First-principles data

Calculations on the (100) surface of Sn2ZnO5 [Cmcm, orthorhombic] (terminated by Sn2ZnO5 over Sn2ZnO5, from the bulk band edges) with HSE06 yield a conduction band minimum below the vacuum level of 4.33 eV. With r²SCAN+U, we obtain for the (001) surface of MnVSbO6 [Pbcn] (ending in O over O and O, from the bulk band edges) a conduction band minimum below the vacuum level of 5.07 eV. Calculations on the (110) surface of cubic W2HfO8 (terminated by O (out of Hf2W2O5) over O, W, O, O, 2 O, O, Hf2W2O4 (out of Hf2W2O5) and O, from the bulk band edges) with r2SCAN yield a conduction band minimum below the vacuum level of 4.78 eV. With HSE06, we obtain for the (100) surface of cubic ZrP2O7 [Pa-3, cubic] (terminated by O over P, from the bulk band edges) a conduction band minimum below the vacuum level of 4.26 eV. With r2SCAN, we obtain for the (100) surface of MgBa2Si2O7 [P-421m, tetragonal] (terminated by O over Ba, from the bulk band edges) a conduction band minimum below the vacuum level of 1.52 eV. Calculations on the (010) surface of Rb2MnTe2 [Ibam] (ending in Rb over Te, from the bulk band edges) with HSE06 yield a conduction band minimum below the vacuum level of 0.90 eV. With HSE06, we obtain for the (001) surface of SrAl2O4 [C2] (ending in O over Al, from the bulk band edges) a conduction band minimum below the vacuum level of 2.49 eV. With r2SCAN, we obtain for the (110) surface of Ba2Lu2O5 [Ima2] (ending in half a plane of Lu over BaO, from the bulk band edges) a conduction band minimum below the vacuum level of 0.35 eV. With r2SCAN, we obtain for the (2-10) surface of Ba3P4O13 [P-1] (ending in O over O (out of 3 O), 2 O (out of 3 O) and 3 O, from the bulk band edges) a conduction band minimum below the vacuum level of 1.98 eV. With r²SCAN+rVV10, we obtain for the (110) surface of SnSr4Se5 [I4, tetragonal] (terminated by SrSe over SrSe, SrSe and SrSe, from the bulk band edges) a conduction band minimum below the vacuum level of 2.01 eV. Calculations on the (010) surface of Cu2C5NH4SCl [Pc, monoclinic] (terminated by Cl over Cu and Cu, from the bulk band edges) with r2SCAN yield a conduction band minimum below the vacuum level of 3.55 eV. Calculations on the (001) surface of Ba3Al2P4 [Pnma] (ending in Ba over P, from the bulk band edges) with r²SCAN+rVV10 yield a conduction band minimum below the vacuum level of 1.46 eV. Calculations on the (30-1) surface of Mg2Si2As3P [C2, monoclinic] (terminated by As over Mg2Si2AsP, from the bulk band edges) with HSE06 yield a conduction band minimum below the vacuum level of 3.88 eV. Calculations on the (0001) surface of BaNi3V2O10H2 [R-3m, rhombohedral] (terminated by a half-occupied layer of BaO2 over H, from the bulk band edges) with HSE06 yield a conduction band minimum below the vacuum level of 2.05 eV. In the lab, SnS (Pnma) shows an electron affinity of 3.65 eV (single crystal, 300 K, XPS and IPES). Calculations on the (010) surface of SnS [P212121] (ending in half a plane of Sn over Sn, from the bulk band edges) with HSE06 yield a conduction band minimum below the vacuum level of 3.47 eV. With HSE06, we obtain for the (10-11) surface of Al8Sr14Ge3 [R-3, rhombohedral] (terminated by SrAl (out of Sr3Al2) over Al, from the bulk band edges) a conduction band minimum below the vacuum level of 2.66 eV. Calculations on the (10-12) surface of PdCaTeO6 [P-31c, trigonal] (terminated by 2 O over 2 O and PdTe, from the bulk band edges) with HSE06 yield a conduction band minimum below the vacuum level of 4.75 eV. Calculations on the (01-120) surface of CdGa4Sb4S [R3m] (ending in Ga4Sb4 over CdS, from the bulk band edges) with r²SCAN+rVV10 yield a conduction band minimum below the vacuum level of 4.29 eV. With r²SCAN+rVV10, we obtain for the (010) surface of BaMnS2 [Cmcm] (ending in S over Ba, from the bulk band edges) a conduction band minimum below the vacuum level of 3.49 eV. Calculations on the (010) surface of ZrSrO3 [Cmcm, orthorhombic] (terminated by O over Zr2O2, from the bulk band edges) with r2SCAN yield a conduction band minimum below the vacuum level of 1.80 eV. In experiments on CdS (P63mc), the electron affinity is 4.8 eV (single crystal, photoemission). With r²SCAN+rVV10, we obtain for the (10-14) surface of CdS [R3m, rhombohedral] (terminated by Cd over Cd and S, from the bulk band edges) a conduction band minimum below the vacuum level of 4.15 eV. With r2SCAN, we obtain for the (001) surface of wolframite TaInO4 [P2/c, monoclinic] (terminated by O over O and InTa, from the bulk band edges) a conduction band minimum below the vacuum level of 3.30 eV. Calculations on the (10-10) surface of CuGdO2 [P63/mmc, hexagonal] (terminated by CuO2 over 2 Gd, from the bulk band edges) with r2SCAN yield a conduction band minimum below the vacuum level of 2.19 eV. Calculations on the (331) surface of vacancy-ordered double perovskite PtCs2Cl6 (terminated by 2 Cl over CsCl, from the bulk band edges) with r²SCAN+rVV10 yield a conduction band minimum below the vacuum level of 5.04 eV.